Calculated properties

crystal	space group	system	experiment	functional	remark	result
I6PtSe2	P-1	-	-	rVV10	doubtful	cell parameter a 4.586 Å; unit cell dimension b 7.696 Å
Sc2Ru3Ir	R-3m	-	-	GGA-PBEsol	-	formation enthalpy -0.4 eV per atom
Al2CaZn2	Fmmm	-	-	LDA	-	volume per atom 18 Å^3/atom
1T-platinum disulfide	P-3m1	+3% biaxial strain in the (10-10) plane, other dimensions held	PtS2 (P-3m1): highest zone-centre phonon 343 cm⁻¹ (film, Raman)	GFN1-xTB (tight binding)	without LO-TO splitting	highest phonon wavenumber at q = 0 (without LO–TO splitting) 442 1/cm
AgCu3Ru2	Amm2	-	-	AM05	-	average DOS within approximately ±0.2 eV of the Fermi level 1.231 states/eV per atom
HgZn4Se2Te3	R3m	-	-	r²SCAN+SOC	doubtful: it includes the strain energy of another functional's geometry	formation enthalpy -0.6 eV per atom
PtGeSTe	C2/m	-	-	GGA-PBEsol	-	lowest zone-centre optic mode frequency (negative when imaginary) 39.01 1/cm
Ca2HfPSb3Zr	Pm	-	-	PET-MAD-S 1.6 (machine-learned potential)	-	compression modulus 62 GPa
CoGeNiSi3	R3m	+1.6% uniaxial strain along [0001]	-	SevenNet-l3i5 (machine-learned potential)	without LO-TO splitting	highest phonon wavenumber at q = 0 (without LO–TO splitting) 350 1/cm
AgAuSc	I4mm	-1% uniaxial strain along [110]	-	HSE06	-	average DOS within approximately ±0.2 eV of the Fermi level 0.278 states/eV per atom; avg. Fermi velocity vF 6.799 10⁵ m/s; strain-induced change in total energy 1.129 meV per atom; σ (uniaxial, tension positive) -1.977 GPa
Hg6SeSTe4	C2	-	-	GGA-PBEsol	-	harmonic average of the effective mass of holes over crystal directions 0.664 mₑ; isotropic shear modulus μ (Hill approximation) 13.07 GPa; isotropic Young's modulus in the Voigt–Reuss–Hill (VRH) scheme 33.41 GPa; highest phonon frequency at q = 0 for the cell used in the calculation 294.6 1/cm; mixing enthalpy with respect to C2 Hg3SeTe2 and C2 Hg3STe2 0.512 meV per atom; Poisson's ratio (Voigt–Reuss–Hill average) 0.278
CrMn2Ni	P4/mmm	-	-	GGA-PBEsol	doubtful	aggregate compressional wave velocity VP 5.909 km s⁻¹; vt (polycrystal) 3.131 km s⁻¹; Debye characteristic temperature from elastic data 463.8 K
CsLaO8Se2	P-3m1	-	-	HSE06	-	theoretical bandgap 6.2 eV
H2O6P2Zr	P-3m1	-	-	LDA	-	formation enthalpy -2.4 eV per atom
C6MoSi4V	P3m1	-	-	r²SCAN	without LO-TO splitting	highest phonon wavenumber at q = 0 (without LO–TO splitting) 811 1/cm
K2YSbTe4	P2/m	-	-	GW (G₀W₀@r²SCAN)	-	theoretical bandgap 1.9 eV
Nb2PdSi2	Immm	-0.75% uniaxial strain along [100]	-	HSE06	-	average DOS within approximately ±0.2 eV of the Fermi level 0.234 states/eV per atom; strain-induced change in total energy 0.715 meV per atom; σ (uniaxial, tension positive) -1.901 GPa
Ni5Pt	Cmmm	-	-	PBEsol+DMFT	-	largest long-lived d-shell local moment in the paramagnetic state 0.340 μ_B; largest unscreened (instantaneous) d-shell local moment 1.051 μ_B; quasiparticle mass enhancement factor m*/mb 2.147
Sc2Y	P6/mmm	-	-	GGA-PBEsol	-	average DOS within approximately ±0.2 eV of the Fermi level 2.042 states/eV per atom; avg. Fermi velocity vF 2.112 10⁵ m/s; intraband plasma frequency ωp (isotropic average) 3.497 eV; ħω_p,ab 3.315 eV; intraband plasma energy for polarisation parallel to the c axis 3.834 eV; direction-averaged resistivity scaling figure of merit (ρ0λ) 10.33 10⁻¹⁶ Ω m²
BiF6HgK	P-6	-	-	r²SCAN	-	mean electronic dielectric constant ε∞ 3.089; n∞ (orientational average) 1.758; double refraction (ne − no) 0.073
HfNZr2	P63/mmc	-	-	r²SCAN+D3(BJ)-ATM	-	volume per atom 18 Å^3/atom
CuNiPdSn	I-4m2	-	-	GGA-PBEsol	without LO-TO splitting	highest phonon wavenumber at q = 0 (without LO–TO splitting) 219 1/cm
MgCd2ZnSe4	R3m	-	-	WC	-	conduction-band effective mass 0.09 mₑ
Ag3KSe4Ti	P-43m	-	-	r²SCAN	-	conduction-band effective mass 0.62 mₑ